First-principles data

| compound | symmetry | case | measured | method | remark | result |
|---|---|---|---|---|---|---|
| ordered In₀.₅Al₁.₅O₃ | R3 | (0001) in-plane biaxial strain of +0.8% | - | DFT (PBEsol) | - | volume 10 Å³ per atom |
| W2TaSi6 | C2/m | - | - | DFT (PBE) | - | DOS within ~0.2 eV of E_F 0.248 states/eV per atom |
| MgZnCr₂O₆ | R3 | - | - | r2SCAN meta-GGA | - | magnetic moment per atom 0.4 μB per atom |
| HfS₂ (hafnium(IV) sulfide) | - | two-dimensional structure, +3% in-plane biaxial strain | - | DFT (PBEsol) | - | VBM depth below vacuum 6.4 eV |
| Sr₂HfSnO₆ | P4/mmm | - | - | r2SCAN meta-GGA | - | mass per unit volume 6.916 g/cm3; ⟨d_NN⟩ 2.205 Å; lattice constant a 4.095 Å; unit-cell parameter c 8.140 Å; average of the 6 shortest interatomic distances from the Hf site 2.047 Å |
| BiSi3 | Im-3m | - | - | SevenNet-0 (machine-learned potential) | - | volume 21 Å³ per atom |
| B₂NP | P3m1 | - | - | r2SCAN meta-GGA | - | heat of formation -0.3 eV per atom |
| KAg₂BN₂ | I4/mmm | - | - | DFT (PBEsol) | - | volume 15 Å³ per atom |
| cubic cesium trichlorostannate | Pm3̄m | - | - | r2SCAN meta-GGA | - | Poisson's ratio (Voigt–Reuss–Hill average) 0.314; polycrystalline P-wave velocity 3.434 km/s; polycrystalline shear wave velocity 1.788 km/s; Debye temperature (elastic) 182.6 K |
| TiCrAlC | P3m1 | at 6 GPa | - | DFT (PBE) | - | DOS within ~0.4 eV of E_F 0.600 states/eV per atom |
| NiAuCo₂In₂ | P3m1 | - | - | BLYP | - | DOS within ~0.2 eV of E_F 0.868 states/eV per atom; spin polarization around the Fermi energy -43.39 %; maximum local spin moment 1.056 μB |
| MoC (molybdenum monocarbide) | P6₃/mmc | - | - | revTPSS | - | DOS within ~0.2 eV of E_F 0.348 states/eV per atom |
| cubic dicopper telluride | - | - | Cu2Te (phase not stated): formation enthalpy = -10 kcal/mol (298 K) | AM05 | - | heat of formation 0.3 eV per atom |
| Bi₂InGaO₆ | P6̄m2 | - | - | DFT (PBE) | - | mass per unit volume 7.796 g/cm3; ⟨d_NN⟩ 2.118 Å; lattice constant a 3.716 Å; unit-cell parameter c 12.44 Å; average of the 6 shortest interatomic distances from the Bi site 2.409 Å |
| GeSnC | P3m1 | - | - | DFT (PBE) | - | DOS within ~0.2 eV of E_F 0.373 states/eV per atom |
| HfZrTiSiO₈ | I4̄m2 | - | - | DFT (PBE) | - | volume 12 Å³ per atom |
| hcp columbium | P6₃/mmc | - | - | DFT (PBEsol) | - | DOS within ~0.2 eV of E_F 1.379 states/eV per atom; mean magnitude of the group velocity on the Fermi surface 4.651 10⁵ m/s; structural energy difference ΔE relative to the bcc phase 314.2 meV atom⁻¹ |
| ordered MoS₀.₂₅Se₁.₇₅ | P3m1 | - | - | HSE06@PBE | - | theoretical band gap E_g 1.0 eV |
| InP (indium monophosphide) | P6₃mc | constrained to the InAs lattice | unstrained InP (F-43m): bulk modulus = 71 GPa (from measured elastic constants) | CHGNet 0.3.0 (machine-learned potential) | - | bulk modulus B 31 GPa |
| CaF2 | Fm-3m | +1% uniaxial strain along [001] | unstrained CaF2 (Fm-3m): volume = 13.59 Å³/atom (diffraction) | DFT (PBE) | - | volume 14 Å³ per atom |
| Nb₇Ni₆ | R3̄m | (0001) in-plane biaxial strain of +1% | - | DFT (PBE) | - | DOS within ~0.4 eV of E_F 1.081 states/eV per atom; E_strained − E_unstrained 3.097 meV atom⁻¹; half-trace of the in-plane stress tensor (compression negative) 3.490 GPa |
| ZrSnO₄ | Cmmm | (010) in-plane biaxial strain of -1% | - | MACE-MPA-0 (machine-learned potential) | without LO-TO splitting | highest optical phonon frequency at Γ 728 cm⁻¹ |
| V2MoRu | Fm-3m | - | - | LDA (VWN)+SOC | - | DOS within ~0.2 eV of E_F 0.556 states/eV per atom |
| Sc2In2AlN5 | Imm2 | +6.75% shear strain between [100] and [010] | - | SevenNet-0 (machine-learned potential) | - | E_strained − E_unstrained 18.11 meV atom⁻¹; shear stress 7.427 GPa |